compound & space group & theory & result & measured \\
\hline
triclinic NaLi$_{2}$SbCl$_{8}$ & P$\bar{1}$, #2 & DFT-HSE06 & calculated E$_g$^dir 2.48 eV; calculated band-gap energy (incl. SOC) 2.42 eV; calculated minimum direct band gap with spin-orbit coupling 2.47 eV & - \\
NaBrCl3 & P1 & r2SCAN+rVV10 & calculated E$_g$^dir 2.32 eV & - \\
PuInTl$_2$Cl$_8$ & P2/m & r2SCAN+rVV10 & calculated E$_g$^dir 1.11 eV; calculated band-gap energy (incl. SOC) 0.90 eV & - \\
Sr3MgPtO6 & R-3c & GW (G0W0@r2SCAN) & calculated E$_g$^dir 5.09 eV; quasiparticle weight at the valence band maximum 0.78; quasiparticle renormalization factor Z at the CBM 0.79; calculated band-gap energy (incl. SOC) 5.01 eV; calculated minimum direct band gap with spin-orbit coupling 5.02 eV & - \\
Cs3KMo2S8 & P-3m1 & DFT-HSE06 & calculated E$_g$^dir 2.62 eV; calculated band-gap energy (incl. SOC) 2.57 eV & - \\
Tl2HgSnSe4 & I-42m & GW (G0W0@r2SCAN) & calculated E$_g$^dir 1.53 eV; quasiparticle weight at the valence band maximum 0.77; quasiparticle renormalization factor Z at the CBM 0.79; calculated band-gap energy (incl. SOC) 1.30 eV; calculated minimum direct band gap with spin-orbit coupling 1.30 eV & band gap 1.26 eV \\
C$_3$H$_8$N$_2$O & P2$_1$/c & DFT-HSE06 & calculated E$_g$^dir 6.53 eV; calculated band-gap energy (incl. SOC) 6.49 eV & - \\
orthorhombic perovskite barium hafnium sulfide & - & GW (G0W0@r2SCAN) & calculated E$_g$^dir 2.44 eV; quasiparticle weight at the valence band maximum 0.76; quasiparticle renormalization factor Z at the CBM 0.78; calculated band-gap energy (incl. SOC) 2.34 eV; calculated minimum direct band gap with spin-orbit coupling 2.34 eV & - \\
K$_2$HF & R$\bar{3}$m & DFT-HSE06 & calculated E$_g$^dir 5.66 eV; calculated band-gap energy (incl. SOC) 4.73 eV & - \\
Tl2Cu2PuSe4 & C2/m & DFT-HSE06 & calculated E$_g$^dir 0.82 eV & - \\
BaMgZnV2O8 & Iba2 & DFT-HSE06 & calculated E$_g$^dir 4.84 eV; calculated band-gap energy (incl. SOC) 4.80 eV & - \\
ScCdCsO$_3$ & Cmcm & DFT-HSE06 & calculated E$_g$^dir 4.11 eV; calculated band-gap energy (incl. SOC) 3.99 eV & - \\